DFT results

Al2In2PSb3 (P3m1) by PET-MAD-S 1.6 (machine-learned potential) → V/N 30 Å³/atom
GaAlNAs (P3m1), at 6 GPa by PBEsol → ρ_0 × λ (∥ c) 75.37 10⁻¹⁶ Ω m²
IrSr2H5 (I4mm) by HSE06 (remark: doubtful) → m_e* 0.57 m_e
BiGa2SbSe4Te2 (Cm) by LDA (remark: doubtful: it includes the strain energy of another functional's geometry) → E_form -0.3 eV/atom
Ag2HfMg (Fm-3m) by LDA → softest optical mode frequency at q = 0 (negative if unstable) 101.6 cm-1
Al2Ga3P3Sb2 (Imm2) by LDA (remark: doubtful: it includes the strain energy of another functional's geometry) → E_form -0.3 eV/atom
CaAg2SnSe4 (I-4) by PBEsol → V/N 29 Å³/atom
VTiBr6 (P-31m) by rVV10 → bulk modulus B 18 GPa
In2Ru (Fddd), at 3 GPa by r2SCAN → V/N 18 Å³/atom
GaTaO4 (C2/m) by r2SCAN → E_form -2.7 eV/atom
SnCoMn2 (F-43m) by r2SCAN → volumetric mass density 8.001 g/cc, mean nearest-neighbor separation 2.686 Å, unit-cell edge length a 6.203 Å, average distance from the Co site to its 8 nearest neighbors 2.686 Å [experimental value: a = 6.059 Å (polycrystal, powder XRD)]
chalcopyrite zinc tin diarsenide, +1% biaxial strain in the (001) plane by GW (G0W0 from HSE06) → computed VBM–CBM gap 0.7 eV [experimental value: unstrained ZnSnAs2 (I-42d): band gap 0.7 eV]
Sn4Ge2Si3C3 (Cm) by PBEsol → V/N 19 Å³/atom
Ga2IrSc (Cmcm) by optB88-vdW (remark: doubtful: it includes the strain energy of another functional's geometry) → E_form -0.7 eV/atom
NbSrNO2 (Ima2) by HSE06 → unit-cell edge length a 7.953 Å, b 5.758 Å, cell length c 5.834 Å, volumetric mass density 5.632 g/cc, mean nearest-neighbor separation 2.032 Å
AgAuS2 (C2/m), -1% uniaxial strain along [100] by HSE06+D3(BJ) (remark: doubtful) → computed E_g (direct) 1.673 eV
MoNb6In (Pm-3) by SOGGA11 (remark: without LO-TO splitting) → ω_max(Γ) 232 cm-1
ZrHf2Se4S2 (Cm) by PBEsol (remark: doubtful) → mean electronic dielectric constant ε_∞ 13.77, orientationally averaged refractive index in the long-wavelength limit 3.710
SnZnCdSe4 (I-4), -1% biaxial strain in the (001) plane by HSE06 → computed E_g (direct) 1.801 eV
Al4SrBaS4Se4 (C222) by rMGGAC → computed VBM–CBM gap 4.3 eV
ThCr2Si2-type Ir2GdSi2, -1% biaxial strain in the (001) plane by MGGAC → magnetic moment 0.0 μB per atom
SrLa2AlN (P4/mmm) by MACE-MPA-0 (machine-learned potential) → bulk modulus B 58 GPa
In3Te4 (R-3m), +0.75% uniaxial strain along [1-100] by HSE06+D3(BJ) → density of states within about 0.2 eV of the Fermi energy 0.175 states/eV per atom, total energy per atom referenced to zero strain 0.332 meV per atom, uniaxial stress (+ tensile, − compressive) 0.475 GPa
NbTaN2 (Pmc21) by OFR2 → density of states within about 0.2 eV of the Fermi energy 0.272 states/eV per atom
YSbO4 (I41/a) by HSE06 → computed E_g (direct) 4.541 eV
CaSn2Br6 (R-3m) by rVV10 → bulk modulus B 19 GPa
Ag2CuAl4 (P4/mmm) by PBEsol → V/N 16 Å³/atom
HgRb2F5 (P4/mmm) by r²SCAN+SOC → density of states within about 0.2 eV of the Fermi energy 0.693 states/eV per atom
NaCl-type strontium monoxide, +1.2% shear strain between [001] and [110] by HSE06 → computed VBM–CBM gap 4.7 eV [experimental value: unstrained SrO (NaCl type, Fm-3m): band gap 6.0 eV (approximate)]
FeTaF6 (Fm-3m) by LDA → density of states within about 0.2 eV of the Fermi energy 0.582 states/eV per atom, degree of spin polarisation around E_F -99.98 %, largest atomic spin magnetic moment 3.335 μB
InTlCaBrCl3 (Cm) by HSE06 → computed VBM–CBM gap 4.1 eV
Ag3CdAu2Pd6 (I4mm) by SevenNet-0 (machine-learned potential) → V/N 17 Å³/atom